First-principles data

crystal  symmetry  case  theory  remark  E_vac − E_CBM [eV]  experiment
GeCu2O4  I-42m, no. 121  (101) slab, 4.1 Å film  BLYP  -  6.6  -
potassium iodide (KI)  -  film with its surfaces parallel to the (001) planes, about 11 Å thick, with Na for the outermost K  optB88-vdW  -  2.5  -
α-germanium monosulfide  -  2D slab, 2 layers  PBE0@PBE  -  2.9  GeS (Pnma): electron affinity 4.11 eV (photoemission ionisation energy minus band gap)
Ge3H  -  2D slab, with Br for the outermost H  revPBE  -  5.2  -
boron arsenide (BAs)  P-6m2, no. 187  2D slab, 3 layers  r²SCAN  -  4.2  -
LiGaAsI  R3m  (11-20) surface, 12.4 Å film  r²SCAN  -  3.9  -
Al2CS  R3m, no. 160  (11-20) slab, 13.8 Å film  r2SCAN+D3(BJ)  -  3.7  -
ZnSn3O4 (zinc tin oxide)  -  2D slab  PBE  doubtful  2.7  -